Simulation summary

Formula, Symmetry, Case, Theory, Remark, Result, lab value
Ru2OsP12, "P1, No. 1", -, LDA, doubtful, mh* (harmonic average over directions) 0.563 mₑ, -
RbKSc2S4, P-6m2, -, GGA-PBEsol, -, computed maximum bandgap in the neighbourhood of the Fermi energy 1.658 eV; computed E_gap (HOMO-LUMO) 1.658 eV, -
ZrTaSi, "P-62m, No. 189", -, r²SCAN, -, ΔEf -0.69 eV per atom, -
SrAg2GaS4, -, "(100) slab, ca. 10 Å thick, in the ordered crystal's own setting", mBEEF, -, DOS near EF (about ±0.2 eV) 0.391 states/eV per atom, -
SeO2, Pmc21, -, PBEsol+D3, -, computed maximum bandgap in the neighbourhood of the Fermi energy 3.130 eV; computed E_gap (HOMO-LUMO) 3.130 eV, -
CaSc2Cu9, "C2/m, No. 12", "neutral scandium vacancy defect (Vac_{Sc}), 36-atom supercell, referenced to the pure elements", LDA, doubtful: it includes the strain energy of another functional's geometry, defect formation energy 2.53 eV, -
EuCuGa3, I4mm, -, r²SCAN, not the ground state, cell volume per atom 18.7 Å³ per atom, "volume = 19.39 Å³/atom (293 K, diffraction)"
Ti3Ir, "Fm-3m, No. 225", "(110)-oriented surface, thickness t = 6.6 Å", GGA-PBEsol, -, vacuum work function 4.30 eV, -